Computed values

(100)-oriented MgNb2Ir2 surface in P4/mbm, tetragonal, 7.6 Å thick layer; DFT-HSE06; calculated electronic band gap 0.00 eV
SrIrNiSb2, (100) surface slab, about 11 Å thick, orientation given in the ordered crystal's axes, with rhodium in place of the outermost iridium; DFT-HSE06; calculated electronic band gap 0.00 eV
TiFeAl2 in F-43m, cubic; DFT-r2SCAN; calculated electronic band gap 0.72 eV
Ge2SSe in Pmc21, orthorhombic, two-dimensional crystal, number of layers: 4; DFT (LDA); calculated electronic band gap 0.77 eV; vs measured: bulk Ge2SSe (alloy, Pnma): band gap 1.28 eV (optical absorption)
(010)-oriented MgCd2O3 surface in Cc, monoclinic, 15.6 Å thick layer; HISS; calculated electronic band gap 3.00 eV
ScPt5Zn4 in P4/mmm, tetragonal; SOGGA; calculated electronic band gap 0.00 eV
BaRh2In, (10-10) surface slab, thickness: approx. 12 Å, indexing: ordered cell; DFT (LDA); calculated electronic band gap 0.00 eV
(001)-oriented Ni8InSn2 surface in Immm, orthorhombic, 10.9 Å thick layer; HISS; calculated electronic band gap 0.00 eV
(010)-oriented Cs2TlAs surface in Amm2, orthorhombic, 11.2 Å thick layer; HSE12; calculated electronic band gap 0.70 eV
Ba2AgSi, (11-20) surface slab, about 9 Å thick, orientation given in the ordered crystal's axes, with copper in place of the outermost silver; DFT-HSE06 (remark: doubtful: the cells may be in different spin or electronic states, so their differences needn't come from the stated change); calculated electronic band gap 0.28 eV
(10-10)-oriented TaNiSi surface in P-62m, hexagonal, 15.9 Å thick layer; HISS; calculated electronic band gap 0.00 eV
Ba2LaRh in P4/nmm, (100) surface, 8.2 Å film; DFT-HSE06; calculated electronic band gap 0.00 eV
(110)-oriented TiW2CrN2 surface in P4mm, tetragonal, 4.2 Å thick layer; PBEsol+DMFT; calculated electronic band gap 0.00 eV
(001)-oriented NbRhNi2 surface in Pmmn, orthorhombic, 13.8 Å thick layer; r2SCAN+rVV10; calculated electronic band gap 0.00 eV
(11-20)-oriented Ti4InSnC2 surface in P-6m2, hexagonal, 4.7 Å thick layer; HSE12s; calculated electronic band gap 0.00 eV
LaTiSb2 in P4/nmm, (100) surface, 12.7 Å film; DFT-PBEsol; calculated electronic band gap 0.00 eV
MnCu5Ge2 in Amm2, orthorhombic; DFT-HSE06 (remark: not the ground state); calculated electronic band gap 0.00 eV
(0001)-oriented C40 CrSi2 surface in P6222, hexagonal, 8.4 Å thick layer; DFT-r2SCAN; calculated electronic band gap 0.00 eV; vs measured: bulk CrSi2 (P6222): band gap 0.34 eV (300 K, bulk sample)
KLiTlSb in R3m, (11-20) surface, 9.4 Å film; HSE12; calculated electronic band gap 1.02 eV
Co2Rh3PtNi2 in Cm, monoclinic; DFT-HSE06; calculated electronic band gap 0.00 eV
Sr6RhSb2, (10-10) surface slab, thickness: approx. 8 Å, indexing: ordered cell; DFT-HSE06; calculated electronic band gap 0.00 eV
Mg2La3Au3Sn in Amm2, orthorhombic; DFT-PBEsol; calculated electronic band gap 0.00 eV
(11-20)-oriented TiTaAlN surface in P-6m2, hexagonal, 4.5 Å thick layer; DFT-HSE06; calculated electronic band gap 0.00 eV
(11-20)-oriented MgCd4Se2Te3 surface in R3m, rhombohedral, 6.7 Å thick layer; HSE03; calculated electronic band gap 2.20 eV
Co2Pd3Ni in P1; DFT-HSE06; calculated electronic band gap 0.00 eV
Ca3Mg4Y2, (0001) surface slab, about 10 Å thick, orientation given in the ordered crystal's axes, with barium in place of the outermost calcium; DFT-HSE06; calculated electronic band gap 0.00 eV
(010)-oriented Cu2HgIn2S5 surface in Cm, monoclinic, 3.9 Å thick layer; HISS; calculated electronic band gap 2.27 eV
InCrS3 in Cmc21, orthorhombic, two-dimensional crystal, thickness 1 layer; DFT-HSE06; calculated electronic band gap 2.19 eV
(010)-oriented Pd3AgTe surface in P21/m, monoclinic, 4.7 Å thick layer; DFT-HSE06; calculated electronic band gap 0.00 eV
Hf3C2 in R-3m, (11-20) surface, 8.2 Å film; DFT-HSE06; calculated electronic band gap 0.00 eV
CdBr2 in P63mc, hexagonal, two-dimensional crystal, thickness 1 layer; HSE12s; calculated electronic band gap 4.67 eV; vs measured: bulk CdBr2 (R-3m): band gap 4.5 eV
(100)-oriented Hg2ZnS3 surface in Cmc21, orthorhombic, 6.0 Å thick layer; PBEsol+SOC; calculated electronic band gap 1.51 eV